DFT results

We ran PBEsol on YScFe4 (space group F-43m) and found that its intrinsic (phonon-limited) resistivity along the easy transport direction at 300 K is 23.21 μΩ-cm, its mean spin polarization of the phonon-limited electrical conductivity is -7 %, its magnitude of the mean spin polarization P of the phonon-limited conductivity is 7 % and its highest spin polarisation of the phonon-limited conductivity along any direction is 7 %.

When Al<sub>2</sub>ZnGeSb<sub>4</sub> (space group No. 31) is calculated with Boltzmann equation in r2SCAN+rVV10, the r2SCAN BTE coherent share of κ<sub>lat</sub> at 300 K is 0.39 %, the anisotropy factor κ<sub>lat</sub>(max)/κ<sub>lat</sub>(min) at T = 300 K from the BTE with the r2SCAN meta-GGA is 1.08, the lattice thermal conductivity along the least conductive direction at 300 K (BTE, r2SCAN) is 21.58 W m-1 K-1, the average phonon broadening relative to mode frequency at 300 K from the BTE with the r2SCAN functional is 0.58 % and the isotropically averaged lattice contribution to the thermal conductivity at 300 K (vdW-corrected r2SCAN) is 22.4 W m-1 K-1.

We ran HSE06 on Y<sub>2</sub>PrSr<sub>2</sub>As<sub>4</sub>Br (space group No. 166) (remark: 4f levels left out) and found that its theoretical band gap is 0.24 eV.

We ran r2SCAN with the coupling to phonons on In<sub>3</sub>S<sub>4</sub> (space group No. 65) and found that its Sommerfeld constant γ from r2SCAN is 2.85 mJ/(mol K²).

We ran HSE06 on WLuB<sub>4</sub> (space group No. 191) and found that its cell volume per atom is 9.6 Å³ per atom.

When ordered Cd<sub>0.5</sub>Zn<sub>0.5</sub>Sb (space group No. 19) (temperature: 600, bands: hse06, carriers: electrons, doping: 19) is calculated with phonons at Γ and the response to a field (r2SCAN+rVV10), the zero-frequency dielectric constant ε(0) given to AMSET is 29.5 and the polar phonon effective energy ħω_eff is 12 meV.

When the (111) surface of MgRhIn (space group Fdd2) is calculated with r2SCAN, the surface energy is 1.12 J/m².

We ran r2SCAN on AlGaO<sub>3</sub> (space group No. 148) (temperature: 300) and found that its r2SCAN-BTE phonon thermal conductivity at 300 K, maximised over all directions is 17.56 W m-1 K-1, its direction-averaged phonon thermal conductivity of the isotopically pure crystal at 300 K from the Boltzmann transport equation with r2SCAN is 16.23 W m-1 K-1, its fractional four-phonon contribution to the inverse lifetime of heat-carrying phonons at 300 K from Boltzmann transport theory at the r2SCAN level is 3.7 %, its r2SCAN BTE mean free path Λ<sub>50</sub> at 50% thermal conductivity accumulation at 300 K is 66.8 nm, its κ<sub>L</sub> along a at 300 K (BTE, r2SCAN) is 15.38 W m-1 K-1 and its lattice thermal conductivity along the b axis at 300 K (BTE, r2SCAN) is 15.38 W m-1 K-1.

When AlOF (space group No. 31) is calculated with r2SCAN, the cell volume per atom is 9.3 Å³ per atom.

We ran r2SCAN+U on Mg<sub>2</sub>Cr<sub>2</sub>VO<sub>14</sub>P<sub>3</sub> (space group No. 1) and found that its cell volume per atom is 10.0 Å³ per atom.

We ran r2SCAN+U on Zn<sub>4</sub>CuO<sub>5</sub> (space group No. 82) and found that its maximum phonon frequency ω<sub>max</sub> at the Gamma point (no NAC) is 554 cm⁻¹, its strongest IR peak intensity normalized to the sum of all IR intensities is 50 %, its integrated intensity of the strongest infrared band is 2878 km/mol per formula unit, its volume-normalized sum of all IR mode intensities is 49.43 km/mol per Å³ and its strongest IR peak wavenumber is 370 cm⁻¹.

When RbZnCl3 (space group Cmcm) (gap: G0W0) is calculated with the Bethe-Salpeter equation (on r2SCAN's bands, from G0W0's gap), the theoretical excitation energy of the lowest bright exciton (using the G0W0 quasiparticle gap) is 6.28 eV.

We ran r2SCAN+rVV10 on Ti<sub>4</sub>Bi<sub>4</sub>O<sub>13</sub>Se (space group No. 82) and found that its heat of formation is -2.23 eV atom⁻¹.

When K<sub>7</sub>CN<sub>2</sub> (space group No. 164) is calculated with r2SCAN, the cell volume per atom is 48.8 Å³ per atom.

We ran HSE06 on NaAgTa2N4 (space group P-3m1) (remark: without LO-TO splitting) and found that its highest-frequency Γ mode without LO–TO splitting is 744 cm⁻¹.

We ran r2SCAN+rVV10 on wurtzite-kesterite SnZnAg<sub>2</sub>S<sub>4</sub> and found that its cell volume per atom is 22.7 Å³ per atom.

When MoO2F2 (space group Cmcm) is calculated with r2SCAN, the maximum phonon frequency ω<sub>max</sub> at the Gamma point (no NAC) is 907 cm⁻¹, the position of the strongest Raman peak between 700 and 1400 cm⁻¹ is 903 cm⁻¹, the Raman scattering efficiency of the strongest peak in the 700–1400 cm⁻¹ range is 1634.8 10⁻⁹ per cm and steradian, the fraction of the full spectrum's integrated Raman intensity due to the strongest line from 700 to 1400 cm⁻¹ is 55 % and the combined scattering efficiency of all Raman peaks from 700 to 1400 cm⁻¹ (longitudinal optical phonons omitted) is 2518.6 10⁻⁹ per cm and steradian.

We ran G0W0@r2SCAN on Cu<sub>4</sub>CaP<sub>2</sub> (space group No. 65) (start: r²SCAN) and found that its inelastic lifetime τ of 2 eV electrons in the G0W0 approximation is 9.7 fs, its electron IMFP at 2 eV (G0W0) is 6.6 nm, its inelastic lifetime τ of 2 eV holes in the G0W0 approximation is 9.8 fs, its inelastic mean free path (IMFP) of 2 eV holes from G₀W₀ is 2.3 nm and its electron IMFP at 5 eV (G0W0) is 1.8 nm.

We ran a photodiode's simulation (drift-diffusion, with HSE06's gap and AMSET on r2SCAN's bands) on TlAl3As4 (space group I-42m) (wavelength: 630, thickness: 600, diameter: 10, bias: 0.5, gap: HSE06, bands: semilocal) and found that its photodiode f<sub>3dB</sub> is 36.47 GHz, its QE at 630 nm is 89 %, its efficiency-bandwidth product is 32.34 GHz and its J<sub>sat</sub> is 7962.5 A/cm².

When Al<sub>30</sub>CdSiSb<sub>32</sub> (space group No. 111) is calculated with r2SCAN+rVV10, the cell volume per atom is 29.3 Å³ per atom.

When BiAg<sub>4</sub>Li<sub>8</sub>Sb<sub>3</sub> (space group No. 215) is calculated with r2SCAN+rVV10, the heat of formation is -0.46 eV atom⁻¹.

We ran linear response in r2SCAN on Be<sub>4</sub>CoSi (space group No. 216) (spin-orbit: if heavy) and found that its λ is 0.33.

We ran HSE06 on Al<sub>2</sub>InTlAs<sub>4</sub> (space group No. 82) and found that its theoretical band gap is 1.15 eV.

When GaNiCo<sub>3</sub>Fe<sub>2</sub>Si (space group No. 160) is calculated with r2SCAN, the net magnetization is 1.42 μ_B/atom.

When Cu<sub>2</sub>SiO<sub>3</sub> (space group No. 36) is calculated with r2SCAN, the heat of formation is -1.62 eV atom⁻¹.

As measured, ZrPt3 (Pm-3m) has a volume of 15.88 Å³/atom (diffraction). When L12 ZrPt3 (space group Pm-3m) is calculated with r2SCAN+rVV10, the cell volume per atom is 16.1 Å³ per atom.

When GaCs<sub>2</sub>Sb<sub>2</sub> (space group No. 62) is calculated with AMSET (on r2SCAN's bands), the μ<sub>e</sub> in the photodiode is 18.5 cm² V⁻¹ s⁻¹ and the mobility μ<sub>p</sub> of holes in the photodiode material is 5.4 cm² V⁻¹ s⁻¹.

When BeLa<sub>2</sub>GeO<sub>6</sub> (space group No. 5) is calculated with r2SCAN, the calculated density is 5.66 g/cc, the decomposition energy (negative if stable) is 92 meV per atom and the crystal binding energy relative to isolated atoms is 6.27 eV atom⁻¹.

When MoTi<sub>2</sub>C<sub>3</sub> (space group No. 71) is calculated with r2SCAN, harmonic, the min. optical phonon freq. at Γ (DFT-r2SCAN, neg. if imag.) is 175 cm⁻¹, the r2SCAN frequency of the highest-lying Γ phonon before the LO-TO correction is 670 cm⁻¹, the lowest cell-doubling phonon frequency (r2SCAN, negative if imaginary) is -87 cm⁻¹, the largest-magnitude imaginary frequency in the r2SCAN phonon spectrum (shown as negative, 0 if none) is -94 cm⁻¹ and the max. phonon freq. (r2SCAN) is 721 cm⁻¹.

When FeMgP<sub>2</sub>O<sub>7</sub> (space group No. 2) is calculated with r2SCAN+U, the heat of formation is -2.55 eV atom⁻¹.

When C<sub>2</sub>O<sub>2</sub>F<sub>6</sub> (space group No. 5) is calculated with r2SCAN+rVV10, the calculated density is 2.35 g/cc, the decomposition energy (negative if stable) is 153 meV per atom and the crystal binding energy relative to isolated atoms is 4.23 eV atom⁻¹.

Experimentally, MoO2 (monoclinic, P21/c) has a highest zone-centre phonon of 740 cm⁻¹ (film, Raman spectroscopy). When MoO<sub>2</sub> (space group No. 157) is calculated with HSE06 (remark: without LO-TO splitting), the highest-frequency Γ mode without LO–TO splitting is 783 cm⁻¹.